DFT results

With hybrid DFT (HSE06), we obtain for a S dopant on a Se site in Sn3SeTe2 in P-3m1 (1 in 4) (remark: doubtful: the cells may differ in a second way, such as a distortion that only some of them made, so their differences needn't come from the stated change) a calculated widest gap near the Fermi level of 0.370 eV and a calculated gap between filled and empty levels of 0.370 eV.

In the lab, Ga0.75Al0.25N (alloy) shows an optical gap of 4.2 eV (film, nanostructure, 10 K, approximate absorption edge, waveguide layer in GaN quantum dot heterostructure, photoluminescence excitation). With DD-RSH-CAM, we obtain for neutral antisite Al on the Ga sublattice (site 1 of 3) in ordered Ga0.75Al0.25N in Fmm2 (32-atom cell) a calculated widest gap near the Fermi level of 4.314 eV and a calculated gap between filled and empty levels of 4.314 eV.

With HISS, we obtain for neutral antisite In on the Ga sublattice (site 1 of 3) in InGa3Al2As6 in Pm (48-atom cell) a calculated widest gap near the Fermi level of 1.772 eV and a calculated gap between filled and empty levels of 1.772 eV.

With DD-RSH-CAM, we obtain for a neutral Pt-on-S antisite (site 1 of 2) in SnPt3S4Se4 in P-3m1 (36-atom cell) a calculated widest gap near the Fermi level of 0.833 eV and a calculated gap between filled and empty levels of 0.833 eV.

Calculations on a Pt dopant on a Na site in NaAg2BiBr6 in R3 (1 in 4) with DFT (r2SCAN) (remark: doubtful) yield a calculated widest gap near the Fermi level of 0.468 eV.

With PBE0-1/3, we obtain for Al6C3N2 in R-3m a calculated widest gap near the Fermi level of 1.661 eV and a calculated gap between filled and empty levels of 1.661 eV.

Calculations on Mg substituting for Au in Rb2AuBi in Cmcm (25% Mg) with hybrid DFT (HSE06) yield a calculated widest gap near the Fermi level of 0.854 eV and a calculated gap between filled and empty levels of 0.000 eV.

With hybrid DFT (HSE06), we obtain for neutral interstitial Cu in Na2CdSnCl6 in R3 (30-atom cell) a calculated widest gap near the Fermi level of 2.222 eV and a calculated gap between filled and empty levels of 0.000 eV.

With hybrid DFT (HSE06), we obtain for neutral antisite Si on the Ge sublattice (next to 2 Si and 2 Sn) in ordered Sn0.1Ge0.2Si0.7 in Imm2 (50-atom cell) a calculated widest gap near the Fermi level of 0.695 eV and a calculated gap between filled and empty levels of 0.695 eV.

When PdO (P42/mmc) is measured, the band gap is 1.0 eV. With hybrid DFT (HSE06), we obtain for tetragonal palladium(II) oxide in P4_2/mmc a calculated widest gap near the Fermi level of 0.955 eV and a calculated gap between filled and empty levels of 0.955 eV.

With DFT-PBEsol, we obtain for a neutral Ga vacancy (site 1 of 2) in Zn3Ga2Ge3N8 in P-4 (32-atom cell) a calculated widest gap near the Fermi level of 0.403 eV and a calculated gap between filled and empty levels of 0.000 eV.

Calculations on K2ZnO2 in Ibam with PBEsol0 yield a calculated widest gap near the Fermi level of 4.362 eV and a calculated gap between filled and empty levels of 4.362 eV.

With HSE12s, we obtain for a neutral Cd-on-Te antisite (site 1 of 6) in Cd3Hg2ZnTe6 in Pm (24-atom cell) a calculated widest gap near the Fermi level of 0.499 eV and a calculated gap between filled and empty levels of 0.499 eV.

With DFT (r2SCAN), we obtain for a Na dopant on a Cd site in Cd2GeAs4 in Pnma (1 in 8) a calculated widest gap near the Fermi level of 0.353 eV and a calculated gap between filled and empty levels of 0.000 eV.

With mBJ, we obtain for Ga substituting for Mg (site 1 of 2) in MgCdTe2 in R3m (1 in 8) (remark: doubtful: the moment doesn't fit the electron count, so bands are partly filled on this k-mesh) a calculated widest gap near the Fermi level of 1.067 eV and a calculated gap between filled and empty levels of 0.000 eV.

Calculations on ordered Hg0.25Zn0.75S0.625Se0.375 in P3m1 with M06-HF yield a calculated widest gap near the Fermi level of 5.935 eV and a calculated gap between filled and empty levels of 5.935 eV.

Experimentally, undoped MgSe (zinc blende, F-43m) has a band gap of 4.05 eV (300 K). With mBJ, we obtain for a Cr dopant on a Mg site in B3 magnesium selenide (3.7% Cr) a calculated widest gap near the Fermi level of 2.022 eV and a calculated gap between filled and empty levels of 0.000 eV.

In the lab, undoped SrTaNO2 (I4/mcm) shows a band gap of 2.1 eV. Calculations on C substituting for N in SrTaNO2 in I4cm (1 in 8) with hybrid DFT (HSE06) (remark: doubtful) yield a calculated widest gap near the Fermi level of 1.243 eV.

Calculations on an Ir dopant on a Pt site in TiMnPtAl in F-43m (1 in 8) with DD-r2SCANH yield a calculated widest gap near the Fermi level of 0.315 eV, a calculated gap between filled and empty levels of 0.315 eV, a net spin moment of the cell of 5 μB and a largest spin moment on one atom of 4.150 μB.

When undoped Al4C3 (R-3m) is measured, the band gap is 2.3 eV (single crystal, optical absorption). Calculations on a Sb dopant on a C site (5-fold site) in rhombohedral aluminum carbide in R-3m (1 in 27) with hybrid DFT (HSE06) yield a calculated widest gap near the Fermi level of 1.381 eV and a calculated gap between filled and empty levels of 0.000 eV.

With hybrid DFT (HSE06), we obtain for a Sn dopant on an In site (site 1 of 7) in In7P4As3 in R3m (1 in 21) a calculated widest gap near the Fermi level of 0.574 eV and a calculated gap between filled and empty levels of 0.000 eV.

Calculations on cadmium indate (CdIn2O4) in I4_1/amd with B1WC yield a calculated widest gap near the Fermi level of 2.281 eV and a calculated gap between filled and empty levels of 2.281 eV.

With TPSSh, we obtain for an Ir dopant on a Rh site in CuRhSnSe4 in Imma (1 in 4) a calculated widest gap near the Fermi level of 0.787 eV and a calculated gap between filled and empty levels of 0.787 eV.

Experiment gives Li3PO4 (γ, Pnma) a band gap of 8.0 eV (single crystal). Calculations on β-lithium phosphate with GW (G0W0 from r2SCAN) yield a calculated widest gap near the Fermi level of 9.202 eV and a calculated gap between filled and empty levels of 9.202 eV.

With HSE12s, we obtain for In substituting for Zn in KZnSb in P-6m2 (1 in 8) a calculated widest gap near the Fermi level of 0.761 eV and a calculated gap between filled and empty levels of 0.000 eV.

In the lab, undoped GeO2 (amorphous) shows an optical gap of 5.6 eV (absorption edge, fused glass). With r2SCAN+D3(BJ)-ATM, we obtain for a Be dopant on a Ge site in α-PbO2-type germania (1 in 16) a calculated widest gap near the Fermi level of 2.217 eV and a calculated gap between filled and empty levels of 0.000 eV.

Calculations on neutral antisite As on the In sublattice (site 4 of 4) in In6PAs5 in R3 (48-atom cell) with hybrid DFT (HSE06) (remark: doubtful: the step to a band edge, which was taken from another method's bands, may not hold here) yield a calculated widest gap near the Fermi level of 0.514 eV and a calculated gap between filled and empty levels of 0.514 eV.

With DFT (LDA), we obtain for neutral antisite Ir on the Ge sublattice in CuIrGeS4 in Imma (28-atom cell) a calculated widest gap near the Fermi level of 0.683 eV and a calculated gap between filled and empty levels of 0.000 eV.

In experiments on ZnO2 (Pa-3), the band gap is 4.5 eV (nanostructure, optical measurement). With hybrid DFT (HSE06), we obtain for a Pd dopant on a Zn site in zinc peroxide (ZnO2) in Pa-3 (1 in 16) a calculated widest gap near the Fermi level of 3.095 eV, a calculated gap between filled and empty levels of 3.095 eV, a net spin moment of the cell of 2 μB and a largest spin moment on one atom of 1.367 μB.

Calculations on Ga3Al4P7 in R3 with SCAN+rVV10 yield a calculated widest gap near the Fermi level of 1.879 eV and a calculated gap between filled and empty levels of 1.879 eV.

With HISS, we obtain for a Ti dopant on a Pt site in a sheet of platinum ditelluride (PtTe2) (1 in 12) a calculated widest gap near the Fermi level of 1.047 eV and a calculated gap between filled and empty levels of 1.047 eV.

With hybrid DFT (HSE06), we obtain for a neutral Al vacancy (next to 2 As and 2 P) in ordered Ga0.5Al0.5P0.75As0.25 in Pm (32-atom cell) a calculated widest gap near the Fermi level of 1.520 eV and a calculated gap between filled and empty levels of 0.000 eV.